DFT results

| crystal | space group | case | theory | result | experiment |
|---|---|---|---|---|---|
| ZrGeO4 | #88 | (001) biaxial strain, ε = -0.5% | DFT-r2SCAN | lattice strain Δd/d_0 of the (001) planes 0.443 % | - |
| ZnNb4C2As | #187 | (0001) biaxial strain, ε = +1.5% | DFT-r2SCAN | volume 14.7 Å³/atom | - |
| InAlCu4S6 | #8 | - | DFT-PBEsol | density of states within about 0.4 eV of the Fermi energy 0.493 states/eV per atom | - |
| Ni5Eu | #191 | - | v2-sregTM | density of states within about 0.2 eV of the Fermi energy 2.162 states/eV per atom; DOS spin polarization near E_F 41.88 %; largest single-site spin moment (m_max) 6.245 μ_B | - |
| Pt | #166 | - | HSE12s | density of states within about 0.2 eV of the Fermi energy 1.084 states/eV per atom; Fermi velocity averaged over the Fermi surface 5.891 10⁵ m/s | - |
| MoSnZrO6 | #8 | - | PBEsol+DMFT | long-time d-shell moment in the paramagnet (maximum over sites) 1.771 μ_B; max. d-shell μ_inst 2.165 μ_B | - |
| ScBaSiF | #129 | - | DFT-PBEsol | volume 24.4 Å³/atom | - |
| MnFe3Ni8 | Fmmm | +3% shear strain between [001] and [010] | MEAM (force field) | strain energy E_s 2.894 meV/atom; shear stress τ 2.722 GPa | - |
| NiCo3Zr2Si4 | #115 | - | DFT (LDA) | magnetic moment per atom 0.00 μB/atom | - |
| Zr4HfWN6 | C2/m | - | DFT-HSE06 | volume 13.3 Å³/atom | - |
| NiCoPt4 | #129 | shear strain of +4.5% between the [110] and [001] directions | DFT-PBEsol | mean nearest-neighbor separation 2.546 Å; minimum first-shell coordination distance d_min of Pt 2.537 Å; largest Pt–ligand distance in the first coordination shell 2.926 Å | - |
| monoclinic TaInO4 | - | (010) biaxial strain, ε = -1% | DFT-r2SCAN | E_onset (α = 10 μm⁻¹) 4.769 eV; 589 nm reflectivity 13.83 %; index of refraction n for 589 nm light 2.184; extinction coefficient at 589 nm 0.000; index of refraction n for 193 nm light 2.289; extinction coefficient at 193 nm 1.413 | - |
| rhombohedral AlBiO3 | #161 | (11-20) biaxial strain, ε = +1% | DFT-HSE06 | theoretical min. direct gap 4.227 eV | - |
| SnRb2H5F | #107 | +0.75% [100] uniaxial strain | DFT-HSE06 | cell parameter along the c axis 9.174 Å; theoretical density 3.205 g/cm^3; mean nearest-neighbor separation 2.126 Å; minimum first-shell coordination distance d_min of F 2.177 Å; largest F–ligand distance in the first coordination shell 2.177 Å; mean ε_trans -0.230 % | - |
| ZnPbSSe | #186 | - | DFT-r2SCAN | E_f -0.62 eV atom⁻¹ | - |
| Rh2CoPtAl4 | R-3m | - | rev-vdW-DF2 | density of states within about 0.2 eV of the Fermi energy 0.492 states/eV per atom; DOS spin polarization near E_F 19.78 %; largest single-site spin moment (m_max) 0.656 μ_B | - |
| Al4IrRh3 | #123 | - | MS1 | density of states within about 0.2 eV of the Fermi energy 0.253 states/eV per atom | - |
| HgSrGeSe4 | #40 | - | GLLB-SC | electron effective mass m* 0.49 mₑ | - |
| LiNaBi2S4 | P2/m | - | mTASK | hole eff. mass (directional harmonic avg.) 1.472 mₑ | - |
| SnMn4Sb3 | #187 | uud spin arrangement | DFT-PBEsol | magnetic moment per atom 0.46 μB/atom | - |
| C22H14N2O2S | #15 | (100) biaxial strain, ε = +0.8% | rVV10 | volume 10.4 Å³/atom | unstrained C22H14N2O2S (C2/c): volume = 10.67 Å³/atom (293 K, diffraction) |
| Ga3Mn2 | #164 | ferromagnetically ordered | DFT-r2SCAN | theoretical E_gap 0.00 eV | - |
| Cd5S2Se3 | #139 | -1.2% [001] uniaxial strain | DFT-r2SCAN | mean ε_trans 0.340 % | - |
| Ag2Ca | #74 | (001) biaxial strain, ε = +2% | DFT-r2SCAN | volume 23.5 Å³/atom | unstrained Ag2Ca (Imma): volume = 23.05 Å³/atom (diffraction) |